{"formula": "CsCl-type RhIn", "sg": "Pm-3m", "measured": "a = 3.196 Å (diffraction)", "xc": "DFT-PBE", "a [Å]": 3.238, "density ρ [g cm⁻³]": 10.65, "average nearest-neighbor distance [Å]": 2.804}
{"formula": "ordered AlAs0.5Sb0.5", "sg": "R3m", "xc": "DFT-PBE", "lowest zone-centre optic mode frequency (negative when imaginary) [cm^-1]": 59.88}